| Crystal | Symmetry | System | experimental value | Theory | Remark | Result |
|---|---|---|---|---|---|---|
| rhombohedral V<sub>3</sub>Cr<sub>3</sub>Sb<sub>2</sub> | R32 | under 20 GPa | - | MS-PBEl | - | atomic volume 12.9 Å^3/atom |
| orthorhombic ordered Cd<sub>0.75</sub>Hg<sub>0.25</sub>S | Amm2 | -0.75% (010) biaxial strain | - | DFT-LDA | - | atomic volume 24.8 Å^3/atom |
| rhombohedral NiZrO<sub>3</sub> | R-3 | - | - | DFT (PBEsol) | - | net spin moment 0.00 Bohr magnetons per atom |
| ζ-Ti<sub>4</sub>N<sub>3</sub> | - | - | - | PET-MAD-S 1.6 (machine-learned potential) | - | atomic volume 10.7 Å^3/atom |
| hexagonal TiCo<sub>7</sub> | P-6m2 | - | - | DFT (PBEsol) | doubtful | bulk modulus B<sub>0</sub> 229 GPa |
| orthorhombic W<sub>6</sub>CoPtNi<sub>4</sub> | Amm2 | -4.5% (100) biaxial strain | - | OFR2 | - | atomic volume 12.6 Å^3/atom |
| trigonal KSc<sub>2</sub>Br<sub>6</sub> | P-31m | - | - | r2SCAN meta-GGA | - | atomic volume 33.8 Å^3/atom |
| monoclinic Co<sub>3</sub>Fe<sub>2</sub>RuO<sub>8</sub> | Cm | - | - | PBE+U | - | calculated k-mesh bandgap (can be wider than the actual bandgap, values under 0.1 eV given as 0) 0.00 eV |
| orthorhombic PbH<sub>3</sub>Cl | Cmc2<sub>1</sub> | under 1 GPa | - | DFT-LDA | - | effective mass of electrons 0.35 m0 |
| La3NbO7 | Pnma | +2.4% biaxial strain in the (100) plane | unstrained La3NbO7 (Pnma): volume = 14.94 Å³/atom (diffraction) | DFT (PBEsol) | - | atomic volume 15.2 Å^3/atom |
| cubic PuRu<sub>3</sub>C | Pm-3m | - | - | DFT (PBEsol) | - | net spin moment 0.76 Bohr magnetons per atom |
| tetragonal BeZnGe<sub>2</sub>As<sub>4</sub> | I-42m | - | - | DFT (PBEsol) | - | atomic volume 21.0 Å^3/atom |
| rhombohedral Mg<sub>2</sub>NCl | R-3m | - | - | r2SCAN meta-GGA | without LO-TO splitting | highest Γ-point phonon frequency 488 cm^-1 |
| Cu2HgSnSSe3 | Cm, #8 | [001] axis strained uniaxially by -0.5% | - | r²SCANh | - | calculated minimum direct band gap 0.349 eV |
| cubic PdAl<sub>2</sub> | Fm-3m | -1% (110) biaxial strain | - | r2SCAN meta-GGA | - | calculated density 5.228 g/cm^3; mean nearest-neighbour (NN) spacing 2.541 Å; smallest first-neighbour distance of palladium 2.541 Å; longest Pd–neighbour distance in the first coordination sphere 2.556 Å; relative change in the (110) interplanar spacing 1.099 % |
| NaSrCoH6 | F-43m | - | - | vdW-DF-C09 | - | calculated minimum direct band gap 1.810 eV |